Relaxed structures from a DFT study of Re on Pb's site in Pb2ZrTiO6 (R3m)

They can include metastable forms and reference structures, such as a clean host or a free molecule. Learned potentials proposed many of the starting structures, and made any amorphous part.

A periodic cell (O36Pb11ReTi6Zr6, charge +3), relaxed in r2SCAN with forces of up to 0.30 eV/Å left:
60
Lattice="5.7339 -6.621 -4.7477 -2.867 8.2762 -4.7477 5.7339 6.621 4.7477" pbc="T T T"
O 4.193 2.368 -7.676
Ti 2.889 1.681 -6.289
O 2.731 3.357 -5.402
O 4.277 0.76 -5.323
O 5.798 -1.69 -5.239
O 7.153 5.829 -5.235
O 4.253 5.87 -5.236
O 1.353 5.977 -5.077
Pb 2.862 -1.402 -4.964
Pb 5.986 3.171 -4.819
Pb 2.871 8.139 -4.758
Zr 2.881 4.937 -3.939
Zr 8.681 4.955 -3.872
Zr 5.629 0.009 -3.807
O 2.922 1.21 -3.033
O 7.296 -0.808 -2.851
O 1.414 8.918 -2.94
O 7.196 8.875 -2.875
O 4.273 -1.126 -2.782
O 5.928 1.747 -2.833
O 7.048 4.143 -2.818
O 2.818 6.606 -2.755
O 8.516 6.632 -2.768
O 4.195 8.936 -2.815
O 1.481 3.9 -2.719
O 4.261 3.949 -2.689
Pb 5.723 -3.277 -2.567
Pb 8.493 1.502 -2.533
Pb 5.881 6.601 -2.461
O 5.832 11.352 -2.494
Pb 0.11 6.646 -2.438
Re 2.892 2.599 -2.097
Ti 2.881 -1.984 -1.637
Ti -0.163 3.317 -1.451
Ti 5.892 3.35 -1.47
Ti 2.924 8.241 -1.506
Ti 8.588 -1.678 -1.447
O 8.628 0.011 -0.563
O 1.552 2.432 -0.632
O 4.213 2.454 -0.6
O 5.762 4.938 -0.508
O 1.403 7.443 -0.515
O 7.124 7.423 -0.542
O 2.754 9.895 -0.515
O 4.281 12.52 -0.463
O 7.181 2.507 -0.438
O 4.231 7.42 -0.42
O 10.126 2.49 -0.31
Pb 11.338 -0.076 -0.061
Pb 5.79 9.709 -0.061
Pb 2.855 5.307 -0.046
Zr 8.569 1.564 0.867
Zr 2.848 1.771 0.986
Zr 5.826 6.621 0.985
O 7.25 5.488 1.92
O 4.283 5.641 1.929
O 2.817 3.364 2.048
O 5.609 8.333 1.98
O 4.408 10.722 1.99
Pb 5.668 3.486 2.278

A periodic cell (O36Pb11ReTi6Zr6, charge +1, atomic moments summing to 1.9 μB), relaxed in r2SCAN with forces of up to 0.20 eV/Å left:
60
Lattice="5.7339 -6.621 -4.7477 -2.867 8.2762 -4.7477 5.7339 6.621 4.7477" pbc="T T T"
O 4.321 2.281 -7.554
Ti 2.893 1.688 -6.267
O 2.818 3.337 -5.357
O 5.79 -1.664 -5.328
O 4.209 5.867 -5.345
O 4.216 0.762 -5.236
Pb 0.118 3.563 -5.206
O 7.059 5.745 -5.194
O 1.241 5.771 -5.1
Pb 5.873 3.343 -4.857
Zr 5.656 0.01 -3.897
Zr 2.937 4.916 -3.866
Zr 8.673 4.951 -3.913
O 4.616 4.205 -3.002
O 7.267 -0.838 -2.905
O 5.828 1.735 -2.882
O 1.526 8.977 -2.932
O 7.258 9.03 -2.886
O 4.292 -1.063 -2.804
O 7.271 3.961 -2.793
O 2.851 6.626 -2.799
O 8.554 6.631 -2.802
O 4.278 8.917 -2.849
O 0.388 1.605 -2.569
O 1.788 3.79 -2.555
Pb 5.881 -3.191 -2.533
Pb 8.323 1.641 -2.537
Pb 5.787 6.672 -2.519
Pb 0.117 6.787 -2.516
Re 2.344 1.969 -1.788
Ti 2.896 -1.613 -1.598
Ti 5.699 3.337 -1.553
Ti 8.645 -1.653 -1.512
Ti -0.17 3.38 -1.527
Ti 2.919 8.305 -1.524
O 2.694 0.148 -0.801
O 4.091 2.556 -0.811
O 8.565 -0.008 -0.558
O 9.865 2.626 -0.6
O 5.762 4.952 -0.575
O 7.178 7.402 -0.565
O 1.423 7.459 -0.571
O 2.883 9.923 -0.592
O 4.204 12.516 -0.58
O 7.001 2.402 -0.465
O 4.26 7.425 -0.443
O 1.146 2.397 -0.283
Pb 8.463 5.162 -0.291
Pb 5.854 -0.048 -0.059
Pb 2.853 5.203 -0.113
Zr 8.617 1.674 0.823
Zr 2.886 1.686 0.882
Zr 5.77 6.711 0.884
O 7.247 5.533 1.747
O 4.581 10.694 1.763
O 2.793 3.379 1.936
O 4.317 5.685 1.954
O 8.522 3.21 2.139
Pb 5.85 3.497 2.182
Pb 5.748 6.556 4.69

A periodic cell (O36Pb11ReTi6Zr6, charge +1, atomic moments summing to 3.6 μB), relaxed in r2SCAN with forces of up to 0.14 eV/Å left:
60
Lattice="5.7339 -6.621 -4.7477 -2.867 8.2762 -4.7477 5.7339 6.621 4.7477" pbc="T T T"
O 4.309 2.29 -7.591
Ti 2.881 1.68 -6.26
O 5.777 -1.614 -5.355
O 2.807 3.342 -5.381
O 4.234 0.781 -5.263
O 4.213 5.883 -5.329
Pb 0.124 3.57 -5.163
O 7.054 5.757 -5.159
O 1.226 5.795 -5.097
Pb 5.901 3.37 -4.852
Zr 5.636 0.036 -3.882
Zr 2.955 4.914 -3.891
Zr 8.701 4.952 -3.882
O -1.132 4.059 -2.96
O 4.625 4.219 -2.997
O 7.238 -0.878 -2.922
O 5.868 1.741 -2.859
O 4.273 8.896 -2.851
O 1.519 8.991 -2.925
O 7.241 9.007 -2.888
O 4.273 -1.081 -2.833
O 7.277 3.974 -2.768
O 2.821 6.612 -2.798
O 8.577 6.636 -2.796
Pb 5.893 -3.185 -2.587
O 0.443 1.568 -2.59
O 1.764 3.759 -2.627
Pb 8.33 1.659 -2.513
Pb 5.798 6.666 -2.545
Pb 0.11 6.758 -2.507
Re 2.388 1.924 -2.007
Ti 2.891 -1.607 -1.597
Ti 5.676 3.331 -1.551
Ti 8.657 -1.649 -1.494
Ti -0.118 3.376 -1.457
Ti 2.919 8.295 -1.508
O 2.684 0.201 -0.849
O 4.005 2.539 -0.841
O 8.53 0.005 -0.565
O 9.903 2.604 -0.577
O 5.728 4.925 -0.559
O 7.179 7.371 -0.577
O 1.425 7.468 -0.557
O 2.886 9.925 -0.582
O 4.204 12.531 -0.567
O 6.987 2.418 -0.447
O 4.257 7.42 -0.448
Pb 8.467 5.163 -0.288
O 1.191 2.533 -0.202
Pb 5.856 -0.073 -0.062
Pb 0.051 -0.018 -0.055
Pb 2.804 5.152 -0.124
Zr 8.606 1.671 0.834
Zr 2.884 1.697 0.92
Zr 5.746 6.667 0.868
O 7.229 5.506 1.743
O 2.827 3.36 1.994
O 4.298 5.693 1.964
O 8.506 3.202 2.157
Pb 5.866 3.49 2.199

A periodic cell (O36Pb11ReTi6Zr6, charge -1, atomic moments summing to 1.9 μB), relaxed in r2SCAN with forces of up to 0.26 eV/Å left:
60
Lattice="5.7339 -6.621 -4.7477 -2.867 8.2762 -4.7477 5.7339 6.621 4.7477" pbc="T T T"
O 1.623 2.529 -7.652
O 4.315 2.512 -7.495
Ti 2.826 1.604 -6.265
O 5.527 -1.612 -5.341
O 4.331 0.918 -5.34
O 2.896 3.351 -5.317
O 1.534 5.963 -5.263
O 7.276 5.957 -5.302
O 4.437 5.763 -5.241
Pb 5.439 3.224 -5.037
Pb 3.039 8.093 -4.856
Zr 5.79 -0.051 -3.966
Zr 2.772 4.905 -3.862
Zr 8.525 4.918 -3.907
O 5.76 1.824 -2.997
O 1.591 9.067 -2.965
O 4.123 -0.671 -2.874
O 4.433 4.176 -2.924
O 8.708 6.763 -2.878
O 3.1 -3.204 -2.841
O 7.178 -0.878 -2.768
O 1.303 4.146 -2.764
O 7.117 4.271 -2.664
O 3.009 6.624 -2.69
O 4.309 9.159 -2.667
Pb 8.854 1.51 -2.572
Pb 5.591 6.36 -2.556
Pb 5.642 -3.476 -2.543
Pb -0.156 6.553 -2.542
Re 4.141 1.125 -1.866
Ti 2.81 -1.728 -1.568
Ti 8.594 -1.707 -1.552
Ti 5.702 3.235 -1.583
Ti 0.062 3.267 -1.504
Ti 2.854 8.234 -1.511
O 2.794 0.1 -0.687
O 9.914 2.589 -0.587
O 5.506 5.076 -0.561
O 1.418 7.435 -0.589
O 2.77 9.974 -0.559
O 8.698 0.037 -0.546
O 4.112 2.712 -0.542
O 7.166 7.484 -0.544
O 4.429 12.386 -0.482
O 7.05 2.567 -0.385
O 4.249 7.624 -0.392
O 1.244 2.605 -0.297
Pb 8.66 4.729 -0.267
Pb 3.057 4.974 -0.148
Pb 5.552 9.808 -0.096
Zr 2.829 1.634 0.812
Zr 8.565 1.611 0.854
Zr 5.862 6.589 0.877
O 4.34 10.719 1.841
O 3.036 3.405 1.948
O 7.146 5.523 1.927
O 4.168 5.887 1.86
O 5.638 8.36 1.964
Pb 5.618 3.142 2.199
Pb 5.624 6.522 4.623

A periodic cell (O36Pb11ReTi6Zr6, charge -3), relaxed in r2SCAN with forces of up to 0.19 eV/Å left:
60
Lattice="5.7339 -6.621 -4.7477 -2.867 8.2762 -4.7477 5.7339 6.621 4.7477" pbc="T T T"
O 4.264 2.536 -7.603
Ti 2.835 1.632 -6.244
O 4.363 0.909 -5.386
O 5.544 -1.621 -5.327
O 2.979 3.329 -5.311
O 4.388 5.754 -5.307
O 7.213 5.814 -5.323
O 1.405 5.819 -5.245
Pb 5.543 3.319 -4.931
Zr 5.758 -0.021 -3.882
Zr 2.794 4.942 -3.882
Zr 8.523 4.979 -3.871
O 3.999 -0.778 -3.028
O 5.565 1.863 -3.004
O 4.465 4.247 -2.953
O 8.717 6.757 -2.874
O 7.321 9.125 -2.859
O 7.187 -0.896 -2.804
O 1.325 4.088 -2.788
O 1.522 8.977 -2.838
O 7.121 4.136 -2.721
O 2.98 6.589 -2.675
Pb 6.024 -3.475 -2.607
O 4.323 9.15 -2.58
Pb 8.873 1.666 -2.543
Pb 5.504 6.413 -2.498
Pb -0.041 6.689 -2.424
Re 4.076 0.926 -1.796
Ti 8.662 -1.668 -1.559
Ti 2.975 -1.58 -1.585
Ti 5.706 3.196 -1.557
Ti 0.078 3.302 -1.523
Ti 2.861 8.308 -1.481
O 4.027 2.735 -0.694
O 2.542 0.045 -0.595
O 8.716 0.013 -0.6
O 9.872 2.607 -0.571
O 5.56 5.01 -0.561
O 4.356 12.234 -0.564
O 1.423 7.406 -0.528
O 7.22 7.463 -0.502
O 7.029 2.488 -0.426
O 4.255 7.468 -0.428
O 2.813 9.874 -0.436
O 1.187 2.541 -0.304
Pb 5.923 -0.085 -0.233
Pb 8.678 4.749 -0.229
Pb 5.565 10.138 -0.199
Pb 0.083 0.071 -0.092
Pb 3.027 5.035 -0.147
Zr 3.002 1.624 0.771
Zr 8.593 1.585 0.887
Zr 5.833 6.661 0.851
O 8.614 3.393 1.848
O 4.189 5.747 1.829
O 4.338 10.663 1.833
O 2.826 3.379 1.885
O 7.064 5.552 1.958
O 5.577 8.293 2.059
Pb 5.933 3.453 2.245

A periodic cell (O36Pb11ReTi6Zr6, charge +5), relaxed in r2SCAN with forces of up to 0.28 eV/Å left:
60
Lattice="5.7339 -6.621 -4.7477 -2.867 8.2762 -4.7477 5.7339 6.621 4.7477" pbc="T T T"
O 4.131 2.512 -7.646
Ti 2.889 1.674 -6.264
O 2.574 3.422 -5.469
Pb 3.054 -1.46 -5.263
O 7.227 5.841 -5.301
O 5.578 -1.692 -5.168
O 4.219 0.937 -5.18
O 1.42 6.212 -5.174
O 4.372 5.782 -5.107
O 4.723 -4.302 -5.015
Pb 5.868 3.221 -4.911
Pb 3.028 8.088 -4.862
Zr 2.693 4.959 -3.994
Zr 5.786 -0.026 -3.931
Zr 8.618 4.966 -3.938
O 3.727 3.426 -2.901
O 6.879 4.208 -2.917
O 1.031 4.273 -2.945
O 7.156 8.836 -2.868
O 5.691 1.811 -2.787
O 1.436 8.89 -2.845
O 4.245 9.071 -2.781
Pb 5.745 -3.466 -2.727
O 3.21 -3.275 -2.709
O 7.125 -0.88 -2.688
Pb 8.769 1.412 -2.706
O 2.848 6.574 -2.723
O 8.582 6.558 -2.649
O 3.979 -0.103 -2.47
O 9.776 3.947 -2.515
Pb 0.189 6.606 -2.55
Pb 5.847 6.684 -2.549
Re 3.717 1.763 -2.166
Ti -0.149 3.312 -1.685
Ti 2.807 -1.879 -1.631
Ti 8.519 -1.695 -1.484
Ti 6.082 3.344 -1.457
Ti 2.947 8.284 -1.528
O 2.19 0.986 -0.961
O 1.95 2.448 -1.016
O 8.642 0.019 -0.553
O 4.531 2.234 -0.494
O 7.477 2.723 -0.535
O 5.566 4.893 -0.539
O 4.218 7.415 -0.454
O 7.108 7.478 -0.509
O 2.713 9.879 -0.496
O 1.405 7.426 -0.445
O 4.425 12.323 -0.443
Pb 5.832 9.714 -0.27
Pb 11.271 -0.015 -0.176
Pb 3.085 5.171 -0.21
Zr 8.648 1.616 0.835
Zr 5.877 6.588 0.91
Zr 2.914 1.674 1.022
O 4.185 5.775 1.852
O 5.584 8.351 1.921
O 2.911 3.389 1.97
O 7.159 5.507 2.015
Pb 5.613 3.438 2.246

A periodic cell (O36Pb11ReTi6Zr6, charge +5, atomic moments summing to 1.9 μB), relaxed in r2SCAN with forces of up to 0.24 eV/Å left:
60
Lattice="5.7339 -6.621 -4.7477 -2.867 8.2762 -4.7477 5.7339 6.621 4.7477" pbc="T T T"
O 4.132 2.518 -7.648
Ti 2.917 1.642 -6.276
O 2.638 3.394 -5.392
Pb 3.016 -1.478 -5.263
O 7.228 5.866 -5.307
O 5.604 -1.733 -5.172
O 4.219 0.888 -5.212
O 1.408 6.179 -5.159
O 4.657 -4.286 -5.058
O 4.361 5.818 -5.078
Pb 5.916 3.159 -4.944
Pb 3.01 8.016 -4.919
Zr 5.785 -0.096 -3.953
Zr 8.614 4.98 -3.971
Zr 2.829 4.863 -3.893
O 1.09 4.221 -2.928
O 6.897 4.179 -2.936
O 7.15 8.923 -2.854
O 5.578 1.755 -2.787
O 1.415 8.887 -2.799
O 4.235 9.056 -2.784
Pb 5.715 -3.514 -2.66
O 3.177 -3.252 -2.734
Pb 8.737 1.406 -2.73
O 3.952 3.61 -2.665
O 2.803 6.56 -2.683
O 8.512 6.584 -2.667
O 7.107 -0.872 -2.642
Pb 0.267 6.568 -2.623
Pb 5.881 6.751 -2.571
O 3.988 -0.187 -2.54
O 9.787 3.999 -2.536
Re 3.706 1.708 -2.149
Ti -0.184 3.321 -1.695
Ti 2.83 -1.859 -1.635
Ti 8.516 -1.693 -1.495
Ti 5.987 3.413 -1.505
Ti 2.968 8.306 -1.539
O 1.982 2.356 -1.072
O 2.261 0.898 -0.941
O 7.361 2.707 -0.551
O 8.649 0.022 -0.542
O 4.484 2.277 -0.49
O 5.59 4.957 -0.549
O 7.119 7.508 -0.495
O 2.715 9.89 -0.495
O 4.41 12.355 -0.455
O 4.207 7.417 -0.449
O 1.392 7.462 -0.386
Pb 3.116 5.18 -0.284
Pb 5.892 9.754 -0.278
Pb 11.23 0.002 -0.177
Zr 8.602 1.647 0.793
Zr 5.863 6.615 0.903
Zr 2.93 1.679 1.051
O 4.177 5.77 1.851
O 5.563 8.366 1.911
O 2.876 3.384 2
O 7.132 5.516 2.004
Pb 5.643 3.505 2.224

A periodic cell (O36Pb11ReTi6Zr6, charge -2, atomic moments summing to 0.9 μB), relaxed in r2SCAN with forces of up to 0.18 eV/Å left:
60
Lattice="5.7339 -6.621 -4.7477 -2.867 8.2762 -4.7477 5.7339 6.621 4.7477" pbc="T T T"
O 3.029 0.167 -7.655
O 1.634 2.537 -7.66
O 4.327 2.628 -7.476
Ti 2.847 1.609 -6.276
O 5.526 -1.599 -5.274
O 4.343 0.934 -5.332
O 2.902 3.347 -5.295
O 4.448 5.756 -5.257
O 7.299 5.932 -5.325
O 1.487 6.013 -5.199
Pb 5.433 3.233 -5.063
Zr 2.754 4.903 -3.895
Zr 8.53 4.921 -3.886
Zr 5.735 -0.005 -3.848
O 5.664 1.906 -2.965
O 3.028 -3.239 -2.865
O 4.007 -0.763 -2.915
O 4.426 4.241 -2.932
O 1.571 9.026 -2.862
Pb 5.794 -3.613 -2.705
O 7.19 -0.856 -2.744
O 1.346 4.18 -2.691
O 7.114 4.271 -2.663
Pb 8.858 1.477 -2.576
Pb 5.513 6.396 -2.574
O 3.012 6.623 -2.638
O 4.353 9.189 -2.589
Pb -0.154 6.442 -2.491
Re 4.094 1.011 -1.816
Ti 2.854 -1.695 -1.559
Ti 8.598 -1.738 -1.592
Ti 5.717 3.291 -1.589
Ti 0.076 3.262 -1.516
Ti 2.786 8.218 -1.507
O 2.614 0.019 -0.656
O 8.759 0.031 -0.575
O 9.922 2.603 -0.568
O 4.138 2.721 -0.611
O 5.508 5.079 -0.578
O 7.205 7.476 -0.556
O 4.389 12.268 -0.576
O 1.444 7.443 -0.472
O 2.841 9.938 -0.473
O 7.03 2.526 -0.42
O 4.29 7.617 -0.395
O 1.252 2.604 -0.282
Pb 5.41 9.828 -0.298
Pb 5.916 -0.162 -0.174
Pb 8.718 4.747 -0.212
Pb 3.025 4.975 -0.17
Zr 2.943 1.592 0.754
Zr 8.555 1.605 0.835
Zr 5.855 6.633 0.842
O 4.17 5.885 1.833
O 3.007 3.421 1.896
O 7.065 5.494 1.915
O 4.378 10.795 1.883
O 5.644 8.351 2.018
Pb 5.778 3.307 2.253
Pb 5.634 6.519 4.566

A periodic cell (O36Pb11ReTi6Zr6, atomic moments summing to 2.8 μB), relaxed in r2SCAN with forces of up to 0.25 eV/Å left:
60
Lattice="5.7339 -6.621 -4.7477 -2.867 8.2762 -4.7477 5.7339 6.621 4.7477" pbc="T T T"
O 1.616 2.532 -7.644
O 4.306 2.574 -7.444
Ti 2.839 1.588 -6.26
O 5.544 -1.618 -5.285
O 4.325 0.898 -5.334
O 2.896 3.34 -5.281
O 4.433 5.763 -5.268
O 7.279 5.929 -5.316
O 1.52 5.987 -5.24
Pb 3.04 -1.794 -4.957
Pb 5.399 3.216 -4.989
Zr 5.838 -0.047 -4.01
Zr 2.765 4.883 -3.86
Zr 8.515 4.91 -3.908
O 4.116 -0.68 -2.913
O 5.586 1.819 -2.908
O 4.434 4.247 -2.896
O 8.714 6.767 -2.899
O 1.61 9.118 -2.914
O 3.072 -3.206 -2.833
O 7.179 -0.836 -2.746
O 1.328 4.19 -2.69
O 7.116 4.192 -2.671
O 2.998 6.678 -2.723
O 4.342 9.161 -2.677
Pb 5.677 -3.511 -2.559
Pb 8.837 1.468 -2.587
Pb -0.21 6.39 -2.649
Pb 5.511 6.492 -2.534
Re 3.992 1.049 -1.874
Ti 2.806 -1.759 -1.554
Ti 8.602 -1.71 -1.555
Ti 2.83 8.234 -1.553
Ti 0.071 3.239 -1.514
Ti 5.793 3.37 -1.549
O 8.718 0.027 -0.552
O 2.728 0.075 -0.631
O 4.131 2.646 -0.627
O 9.912 2.602 -0.591
O 7.177 7.454 -0.554
O 5.543 5.019 -0.537
O 1.473 7.496 -0.495
O 4.315 7.585 -0.472
O 2.892 9.97 -0.534
O 4.429 12.38 -0.464
O 7.006 2.525 -0.411
O 1.247 2.593 -0.288
Pb 5.886 -0.199 -0.179
Pb 3.055 4.918 -0.168
Pb 5.471 9.762 -0.228
Zr 8.591 1.625 0.827
Zr 2.822 1.633 0.858
Zr 5.875 6.607 0.891
O 4.172 5.907 1.847
O 3.05 3.441 1.886
O 4.372 10.825 1.878
O 7.144 5.544 1.957
O 5.631 8.38 1.956
Pb 5.654 3.137 2.183
Pb 5.619 6.501 4.593

A periodic cell (O36Pb11ReTi6Zr6, charge +2, atomic moments summing to 2.8 μB), relaxed in r2SCAN with forces of up to 0.15 eV/Å left:
60
Lattice="5.7339 -6.621 -4.7477 -2.867 8.2762 -4.7477 5.7339 6.621 4.7477" pbc="T T T"
O 4.287 2.325 -7.603
Ti 2.89 1.677 -6.264
O 5.786 -1.638 -5.372
O 2.792 3.349 -5.378
O 4.182 5.893 -5.338
O 4.22 0.799 -5.232
Pb 0.168 3.529 -5.218
O 1.218 5.794 -5.106
O 7.031 5.773 -5.139
Pb 5.888 3.326 -4.839
Zr 5.656 0.014 -3.895
Zr 2.963 4.935 -3.888
Zr 8.663 4.951 -3.911
O 4.591 4.176 -2.992
O 7.245 -0.872 -2.913
O 1.537 8.976 -2.884
O 7.202 8.993 -2.853
O 4.264 -1.063 -2.83
O 5.831 1.718 -2.849
O 7.247 3.973 -2.772
O 2.798 6.603 -2.769
O 8.558 6.643 -2.798
O 4.274 8.895 -2.849
O 0.438 1.58 -2.59
O 1.75 3.759 -2.64
Pb 5.844 6.7 -2.55
Pb 5.905 -3.181 -2.529
Pb 8.308 1.624 -2.538
Pb 0.167 6.737 -2.515
Re 2.328 1.977 -1.906
Ti 2.893 -1.603 -1.59
Ti 5.688 3.341 -1.55
Ti 8.671 -1.646 -1.511
Ti -0.188 3.403 -1.545
Ti 2.94 8.3 -1.5
O 2.676 0.22 -0.836
O 3.99 2.542 -0.822
O 8.504 0.007 -0.563
O 9.942 2.589 -0.57
O 2.884 9.936 -0.583
O 4.171 12.579 -0.566
O 5.721 4.925 -0.548
O 7.188 7.385 -0.55
O 1.429 7.468 -0.542
O 6.99 2.419 -0.446
O 1.335 2.497 -0.371
O 4.258 7.425 -0.428
Pb 8.472 5.169 -0.274
Pb 5.899 -0.058 -0.098
Pb 2.834 5.174 -0.138
Zr 8.622 1.669 0.827
Zr 5.744 6.667 0.866
Zr 2.942 1.665 0.979
O 7.239 5.527 1.743
O 4.575 10.692 1.767
O 2.795 3.355 1.998
O 4.295 5.695 1.981
O 8.481 3.207 2.161
Pb 5.918 3.47 2.174
Pb 5.795 6.534 4.686

A periodic cell (O36Pb11ReTi6Zr6, charge +4, atomic moments summing to 1 μB), relaxed in r2SCAN with forces of up to 0.11 eV/Å left:
60
Lattice="5.7339 -6.621 -4.7477 -2.867 8.2762 -4.7477 5.7339 6.621 4.7477" pbc="T T T"
O 4.198 2.353 -7.643
Ti 2.877 1.694 -6.269
O 2.709 3.357 -5.396
O 5.864 -1.712 -5.26
O 4.268 0.746 -5.307
O 7.161 5.848 -5.231
O 4.276 5.886 -5.229
O 1.324 6.004 -5.051
O 4.408 -4.098 -5.043
Pb 2.873 -1.385 -4.987
Pb 5.958 3.162 -4.823
Pb 8.474 8.165 -4.81
Zr 2.86 5.07 -4.027
Zr 8.685 4.956 -3.883
Zr 5.644 0 -3.809
O 2.905 1.169 -3.001
O 7.31 -0.796 -2.856
O 1.446 8.926 -2.926
O 7.198 8.878 -2.874
O 4.286 -1.154 -2.796
O 5.913 1.739 -2.826
O 7.023 4.146 -2.825
O 8.515 6.624 -2.769
O 4.2 8.947 -2.823
O 1.575 3.82 -2.747
O 4.16 3.845 -2.735
O 2.832 6.598 -2.724
Pb 5.689 -3.283 -2.647
Pb 8.504 1.472 -2.572
Pb 5.883 6.613 -2.481
O 5.857 11.342 -2.475
Pb 0.077 6.647 -2.427
Re 2.883 2.569 -2.065
Ti 2.864 -1.978 -1.657
Ti 8.613 -1.661 -1.467
Ti -0.174 3.301 -1.483
Ti 5.918 3.353 -1.493
Ti 2.922 8.253 -1.5
O 8.626 0.032 -0.57
O 1.596 2.351 -0.64
O 4.171 2.353 -0.634
O 5.689 4.92 -0.529
O 7.118 7.414 -0.543
O 1.404 7.455 -0.508
O 2.743 9.904 -0.516
O 4.273 12.516 -0.475
O 7.15 2.51 -0.42
O 4.231 7.438 -0.408
Pb 2.851 5.309 -0.089
Pb 5.814 9.694 -0.114
Pb 5.769 -0.021 -0.037
Zr 8.583 1.569 0.858
Zr 5.814 6.614 0.976
Zr 2.845 1.748 1.062
O 7.25 5.466 1.896
O 4.279 5.658 1.939
O 5.625 8.327 1.99
O 4.428 10.734 1.991
O 2.827 3.374 2.051
Pb 5.671 3.466 2.274

A periodic cell (O36Pb11ReTi6Zr6, charge +5), relaxed in r2SCAN with forces of up to 0.22 eV/Å left:
60
Lattice="5.7339 -6.621 -4.7477 -2.867 8.2762 -4.7477 5.7339 6.621 4.7477" pbc="T T T"
O 4.239 2.386 -7.674
Ti 2.901 1.788 -6.286
O 4.328 0.768 -5.48
O 5.809 -1.543 -5.284
O 2.78 3.389 -5.33
Pb 6.111 3.481 -5.15
O 4.254 5.917 -5.157
O 7.057 5.887 -5.132
O 1.288 6.039 -5.082
Pb 2.899 -1.364 -5.022
Zr 2.76 5.149 -4.122
Zr 5.558 0.236 -3.852
Zr 8.794 4.939 -3.853
O 3.529 1.397 -3.226
Pb 8.527 1.481 -2.959
O 4.229 -1.107 -2.899
O -1.097 4.051 -2.887
O 8.511 6.695 -2.855
Pb 6.049 6.642 -2.758
O 7.153 9.003 -2.766
Pb 5.927 -3.035 -2.717
O 7.067 -0.83 -2.714
O 7.042 4.169 -2.733
O 1.413 9.013 -2.719
O 4.239 9.077 -2.68
O 0.753 1.639 -2.649
O 5.969 1.71 -2.488
O 2.319 3.772 -2.549
O 2.835 6.546 -2.517
Pb 0.016 6.815 -2.539
O 5.653 11.461 -2.445
Re 2.459 1.97 -2.025
Ti 2.838 -1.748 -1.7
Ti 8.712 -1.573 -1.551
Ti 2.944 8.235 -1.61
Ti 5.948 3.316 -1.433
Ti -0.166 3.469 -1.333
O 2.579 0.423 -0.911
O 3.963 2.62 -0.811
O 5.425 5.009 -0.622
O 7.183 7.405 -0.572
Pb 5.801 9.746 -0.56
Pb 6.001 0.012 -0.52
O 8.424 0.075 -0.487
O 2.755 10.035 -0.498
O 4.216 12.668 -0.465
O 1.382 2.693 -0.376
O 9.999 2.714 -0.356
Pb 2.808 5.105 -0.373
O 1.441 7.617 -0.271
O 4.251 7.68 -0.253
O 7.013 2.701 -0.14
Zr 5.751 6.526 0.727
Zr 8.65 1.654 0.823
Zr 2.907 1.746 0.959
O 7.188 5.47 1.744
O 4.21 5.916 2.03
O 2.833 3.387 2.093
Pb 5.927 3.305 2.197
Pb 5.822 6.48 4.61

A periodic cell (O36Pb11ReTi6Zr6, charge +1), relaxed in r2SCAN with forces of up to 0.22 eV/Å left:
60
Lattice="5.7339 -6.621 -4.7477 -2.867 8.2762 -4.7477 5.7339 6.621 4.7477" pbc="T T T"
O 4.35 2.267 -7.507
O 3.09 -0.093 -7.282
Ti 2.81 1.671 -6.362
O 5.783 -1.682 -5.335
O 4.243 5.82 -5.282
O 3.058 3.328 -5.221
Pb 5.681 3.577 -5.207
O 1.237 5.666 -5.057
O 7.01 5.736 -5.06
O 3.857 1.024 -4.552
Zr 2.857 5.071 -3.955
Zr 5.604 0.109 -3.89
Re 2.181 2.017 -3.903
Zr 8.6 5.014 -3.882
O 7.199 -0.981 -2.909
O 0.519 1.571 -2.899
O 4.598 4.205 -2.888
Pb -0.026 6.864 -2.939
O 1.75 3.661 -2.848
O 4.288 8.949 -2.782
O 1.499 8.968 -2.832
O 7.261 8.96 -2.792
Pb 5.934 -3.052 -2.671
O 4.382 -1.035 -2.647
O 5.944 1.639 -2.637
Pb 8.404 1.822 -2.596
O 7.368 3.974 -2.587
O 2.896 6.571 -2.638
Pb 5.464 6.777 -2.605
Ti 2.906 -1.57 -1.627
Ti 5.634 3.347 -1.627
Ti 8.646 -1.603 -1.483
Ti -0.016 3.356 -1.547
Ti 2.76 8.353 -1.54
O 10.083 2.409 -0.631
O 8.497 -0.057 -0.482
O 4.407 2.481 -0.46
O 5.866 4.889 -0.459
O 7.169 7.27 -0.475
O 1.391 7.417 -0.47
O 2.82 9.881 -0.479
Pb 5.592 10.18 -0.456
O 4.229 12.396 -0.495
O 2.773 -0.131 -0.373
O 7.171 2.41 -0.394
Pb 8.335 5.005 -0.43
O 4.217 7.369 -0.434
Pb 0.276 0.22 -0.279
Pb 5.839 0.323 -0.284
O 1.28 2.44 -0.297
Pb 2.607 5.259 -0.306
Zr 2.922 1.774 0.733
Zr 8.67 1.692 0.81
Zr 5.591 6.516 0.812
O 4.562 10.586 1.797
O 7.217 5.569 1.942
O 2.806 3.228 2.14
O 8.564 3.256 2.083
O 4.279 5.632 2.057
Pb 5.933 3.455 2.154
